First-principles data

Crystal & Space group & System & measured & Theory & Calculated energy band gap [eV] \\
\hline
Ba2Al6BiSb & Amm2 & - & - & rMS-RPBEl & 0.00 \\
Al2Zr & P6/mmm & under uniaxial strain of -4.5% in the [1-100] direction & unstrained Al2Zr (P63/mmc): band gap = 0 eV (a metal, no gap) & hybrid DFT (HSE06) & 0.00 \\
In3As2N & Cmc21 & - & - & DFT (PBEsol) & 0.00 \\
ZnS & P3m1 & (0001) biaxial strain, ε_∥ = +2.4%, ε_⊥ = 0 & unstrained ZnS (phase not stated): band gap = 3.54 eV (298 K) & HISS & 3.68 \\
Sn4SSe2Te & Cmmm & on the lattice of Pb4SSe2Te & - & HISS & 0.00 \\
CdCsCl3 & P6_3/mmc & in the unit cell of FrCdCl3 & CdCsCl3 (hexagonal perovskite, P63/mmc): optical gap = 5.13 eV (nanostructure, diffuse reflectance UV-vis) & r2SCAN+SOC & 4.38 \\
Tl3NaBr4 & Cmmm & under uniaxial strain of +1% in the [010] direction & - & hybrid DFT (HSE06) & 2.77 \\
Ca2Cu2SbAs & P-6m2 & - & - & r2SCAN+D3(BJ) & 0.00 \\
RbCsH2Te2 & Pm & in the unit cell of CsRbH2Se2 & - & DFT (r2SCAN) & 2.56 \\
NbO & Pm-3m & pressurized to 5 GPa & NbO (Pm-3m) at ambient pressure: band gap = 0 eV (a metal, no gap) & BEEF-vdW & 0.00 \\
Al2In2SbAs3 & P-4m2 & under uniaxial strain of +0.75% in the [001] direction & - & r2SCAN+SOC & 0.58 \\
Co2YBSi & I4mm & in the unit cell of ScCo2BSi & - & DFT (r2SCAN) & 0.00 \\
ScAs3Se4Te2 & Cm & - & - & HSEsol+SOC & 0.76 \\
CaSrO2 & R-3m & - & - & DD-RSH-CAM & 6.44 \\
CuLiS & P-6m2 & - & CuLiS (phase not stated): optical gap = 2.5 eV (forbidden direct transition assumed, sputtered film, optical transmission and reflection) & revTPSS & 0.00 \\
Be2SrPAs & I4mm & - & - & WC & 0.57 \\
TaNbC2 & Pmmn & - & - & TM & 0.00 \\
AlHf2Zr3C2 & P3m1 & - & - & HSE03+SOC & 0.00 \\
Be2SnGeP4 & I-4 & on the lattice of Be2SnSiP4 & - & DFT (r2SCAN) & 1.14 \\
MoTa2Nb & F-43m & - & - & rSCAN & 0.00 \\
chalcopyrite ZnSiP2 & - & under uniaxial strain of -3% in the [110] direction, other dimensions fixed & unstrained ZnSiP2 (I-42d): band gap = 2.07 eV (experimental pseudodirect gap quoted from Landolt-Börnstein) & DFT (r2SCAN) & 1.44 \\
InPd2 & Fd-3m & in the unit cell of Ni2In & - & DFT (PBEsol) & 0.00 \\
AlIn3As2P2 & Cmm2 & - & - & mBEEF & 1.14 \\
AuAgCl4 & C2/c & under biaxial strain of -2% in the (001) plane & - & rVV10 & 0.40 \\
CdCaF4 & I4_1/amd & in the unit cell of CaZnF4 & - & DSH & 9.95 \\
HgCd4SSe4 & R3m & under biaxial strain of +0.8% in the (0001) plane & - & DD-r2SCANH & 1.14 \\
Ba5SSe4 & Immm & - & - & DFT (r2SCAN) & 2.40 \\
Al3PAs2 & Cmc2_1 & - & - & AK13 & 2.97 \\
CdZn2In2O6 & R3m & -3% biaxial strain in the (11-20) plane & - & r2SCAN+D3(BJ)-ATM & 0.94 \\
GaAgMg6 & I4/mmm & - & - & LAK & 0.00 \\
ZnGa2Se2S2 & C2 & - & - & HISS+SOC & 2.99 \\
beta-Ga2Se3 & Cc & +3% biaxial strain in the (010) plane & unstrained Ga2Se3 (β, Cc): band gap = 2.04 eV (77 K, indirect, electroabsorption) & DFT (PBEsol) & 0.98 \\